SCAN predicts that CdSnSe₂ (P4/mmm, tetragonal) (remark: doubtful: it includes the strain energy of another functional's geometry) has a formation energy of -0.45 eV per atom.
DFT (r2SCAN) gives Hg5S2Se2Te (R3m) a lowest optical phonon at the zone centre (negative if imaginary) of 13.65 cm⁻¹.
SCAN+rVV10 gives La2Y2TeSe3At4 (Cm) (remark: doubtful) a mean electron effective mass of 1.69 electron masses.
PET-MAD-S 1.6 (machine-learned potential) gives ordered In₀.₂₅Ga₀.₅Al₀.₂₅As (Amm2, orthorhombic) a formation energy of -0.45 eV per atom.
DFT (PBEsol) gives Ta2WCu (Fm-3m) a formation energy of 0.12 eV per atom.
PBEsol+D3 predicts that MgHgBeS₃ (Imm2, orthorhombic) has a mean electron effective mass of 0.19 electron masses.
DFT (r2SCAN) predicts that YAu₄Sn (P6/mmm, hexagonal) has a formation energy of -0.47 eV per atom.
DFT (r2SCAN) predicts that CaVZnF6 (P312) has a lowest optical phonon at the zone centre (negative if imaginary) of 116.3 cm⁻¹.
DFT (PBEsol) predicts that half-Heusler yttrium platinum antimonide (-2.25% uniaxial strain along [111]) has a calculated band gap of 0.30 eV. In the lab, unstrained YPtSb (F-43m) shows a band gap of 0.16 eV (high-temperature resistivity).
PBEsol+DMFT predicts that YFe₂GeSi (I4mm, tetragonal) (-0.75% biaxial strain in the (001) plane) has a calculated band gap of 0.00 eV.
SG4 gives CsInBr₃ (Imm2, orthorhombic) (-4.5% biaxial strain in the (001) plane, other dimensions held) a calculated smallest direct gap of 2.581 eV.
SevenNet-l3i5 (machine-learned potential) predicts that Hf₃TaCN₃ (Pm3̄m, cubic) (remark: without LO-TO splitting) has a highest zone-center phonon frequency of 586 cm⁻¹.
WC gives TiSi₃C₄ (P3m1, trigonal) (at 5 GPa) a calculated smallest direct gap of 1.321 eV.
DFT (r2SCAN) gives YSH (P6₃/mmc, hexagonal) (-2% biaxial strain in the (11-20) plane) a lowest optical phonon at the zone centre (negative if imaginary) of 130.9 cm⁻¹.
DFT (r2SCAN) predicts that ordered TaSb₀.₂₅As₁.₇₅ (P1, triclinic) has a formation energy of -0.48 eV per atom.
RS-DDH predicts that MgCdZnTe3 (Imm2) has a calculated band gap of 2.21 eV.